Calculated properties

Within GGA-PBE, Sr3Mg3N4 (P2/m) is found to have a K_0 of 67 GPa.
Within GGA-PBEsol, CuZn2GaS4 (I-42m, no. 121) (under uniaxial strain of +0.75% in the [001] direction) is found to have an average lateral strain of -0.283 %.
ZnPdO2 (Pmna, no. 53) (biaxially strained by -1% in the (010) plane) was studied in HSE06@PBE, where its calculated band gap equals 2.7 eV.
ordered Sc0.5Al0.5N (P3m1, no. 156) (biaxially strained by +3% in the (0001) plane) was studied in GGA-PBEsol, where its ε_∞ (isotropic average) equals 6.050.
Within GGA-PBEsol, magnetite (ferroferric oxide) (Fd-3m, no. 227) (under uniaxial strain of +1% in the [001] direction) is found to have a net spin moment of 0.6 Bohr magnetons per atom. Experimentally, unstrained Fe3O4 (Fd-3m) has a saturation moment per atom of 0.586 μB (approximate).
Within r2SCAN+rVV10, α-tin (Fd-3m, no. 227) is found to have a mean atomic volume of 35 Å^3/atom. In experiments on Sn (Fd-3m), the volume is 34.19 Å³/atom (diffraction).
Within r2SCAN meta-GGA, CsCl-type RhMg (Pm-3m, no. 221) is found to have a near-Fermi-level density of states (DOS, window half-width ≈ 0.2 eV) of 0.517 states/eV per atom and an avg. Fermi velocity v_F of 7.100 10⁵ m/s.
Ga2PN (P-4m2, no. 115) (pressurized to 8 GPa) was studied in GGA-PBE (remark: without LO-TO splitting), where its highest optical phonon frequency at Γ equals 512 cm^-1.
Within HSE06@PBE, anti-Ruddlesden-Popper Ba4Sb2O is found to have a calculated band gap of 1.2 eV.
GeSe (P63mc) (at 2 GPa) was studied in PET-OMat-S (machine-learned potential), where its H − H_B1 equals 153.9 meV atom⁻¹.
RuIr2NbO8 (Imm2, no. 44) (under +4.5% shear between [100] and [010]) was studied in GGA-PBEsol, where its near-Fermi-level density of states (DOS, window half-width ≈ 0.4 eV) equals 0.418 states/eV per atom, its total energy per atom referenced to zero strain equals 1.733 meV atom⁻¹ and its tangential stress equals 1.190 GPa.
Within GGA-PBEsol, Pb2ZrNbO6 (P4/mmm) is found to have a formation energy per atom of -2.3 eV atom⁻¹.
Within PBE+D3(BJ), SnPt3Se8 (C2/m, no. 12) (biaxially strained by -1% in the (100) plane) is found to have a mean atomic volume of 21 Å^3/atom.
Within RPBE, cubic CsGeCl3 (Pm-3m) is found to have a stiffness matrix element C44 of 10.97 GPa, a VRH Poisson's ratio of 0.262, a longitudinal sound velocity v_l (polycrystalline) of 3.478 km s⁻¹, a v_t (polycrystal) of 1.974 km s⁻¹ and a Debye temperature (elastic) of 204.8 K.
TiCo2Al (P4/mmm, no. 123) was studied in r2SCAN meta-GGA, where its near-Fermi-level density of states (DOS, window half-width ≈ 0.2 eV) equals 0.303 states/eV per atom, its avg. Fermi velocity v_F equals 4.403 10⁵ m/s, its spin polarization near E_F equals 94.66 %, its Hill shear modulus equals 111.8 GPa, its isotropic Young's modulus in the Voigt–Reuss–Hill (VRH) scheme equals 277.1 GPa and its stiffness matrix element C11 equals 337.3 GPa.
GaB3P4 (P-43m) was studied in SCAN, where its calculated E_g (direct) equals 0.715 eV.